Computed values

crystal  space group  system  experiment  theory  remark  magnetic moment per atom [Bohr magnetons per atom]
Co-Pt-Cu-Ni compound Co2Pt2CuNi  Pmn21  2/2 superlattice  -  PBEsol  -  0.83
CoO2 (cobalt(IV) oxide)  -  two-dimensional crystal, parallel-stacked bilayer with O directly above non-interfacial O  -  rev-vdW-DF2  -  0.28
manganese bismuth telluride (MnBi2Te4)  -  two-dimensional crystal  -  PBE+D3(BJ)  -  0.71
V2Cs2I3Br3  P-6m2  1/1 superlattice  -  PBEsol0  -  0.60
Fe-Ru-Co-Ni compound FeRuCo3Ni3  P-4m2  1/1 superlattice  -  PBE  -  1.28
Ta-Mo-Co compound Ta2MoCo  Fm-3m  -  -  revTPSS  -  0.25
MnCoAs  F-43m  -  -  optB86b-vdW  -  1.00
Fe-Cu-Pt-Ni compound Fe2CuPtNi4  P2/m  2/2 superlattice  -  PBE  -  1.05
bismuth aluminum ruthenium oxide (Bi2AlRuO6)  R3  1/1 superlattice  -  PBEsol  -  0.09
Ru-Co-Ni compound Ru2Co3Ni3  P-4m2  -  -  r²SCAN+rVV10  -  1.40
ZnAgMn6CN  P4mm  1/1 superlattice  -  PBE  -  1.08
NiBr2  -  sheet  -  PBE+D3(BJ)  -  0.67
Fe-Co-Pt-Ni compound FeCoPtNi  R3m  -  Fe0.25Co0.25Ni0.25Pt0.25 (alloy, Fm-3m): saturation moment per atom = 1.464 μB (magnetization isotherm at 50 K)  PBEsol  -  1.33
Co-Pd-Ni compound CoPdNi2  P2/m  -  -  PW91  -  0.85
manganese aluminum silicide (MnAlSi)  P4/nmm  -  -  PBEsol  -  0.53
Mo2Ti2CN3  P3m1  -  -  PBEsol  doubtful  0.09
FeI2  -  sheet  -  HSEsol  -  1.33
Zn2Cu2YCeP4  Pm  1/1 superlattice  -  LDA  -  0.08
ZrAlFe4  Pmma  2 + 2 superlattice  -  PBEsol  -  1.00
VWS2Te2  P3m1  -  -  LDA  -  0.10
CrPCl  -  two-dimensional crystal, bilayer, one layer rotated by 180°, P directly above Cl  -  rev-vdW-DF2  -  0.67
Heusler InMnNi2  -  -  saturation moment per atom = 1.028 μB (5 K, SQUID magnetometry)  revPBE  -  1.04
W-Ru-Co compound WRu2Co  P-6m2  -  -  revPBE  -  0.44
Fe-Cu-Ni compound Fe2CuNi  P4/mmm  -  -  PBE  -  1.49
titanium niobium chromium nitride (TiNbCrN3)  P-3m1  -  -  LDA  -  0.32
WVSe2Te2  P3m1  -  -  vdW-DF-C09  -  0.14
potassium lanthanum ruthenium oxide (KLaRu2O6)  P4/mmm  -  -  PBEsol  doubtful  0.06
CoI2 (cobaltous iodide)  -  two-dimensional crystal  -  HSE06  -  0.33
Ni-Fe compound NiFe  P-6m2  -  Fe0.5Ni0.5 (alloy, Fm-3m): saturation moment per atom = 1.65 μB (magnetisation)  PBEsol  -  1.53
VTeSe  -  two-dimensional crystal, bilayer, one layer rotated by 180°, Se directly above V  -  vdW-DF  -  0.29
FeMnPb4Se4Te2  P3m1  1/1 superlattice  -  PBE  -  0.73
SnVSe2S2  Pm  1/1 superlattice  -  PBE+D3(BJ)  -  0.13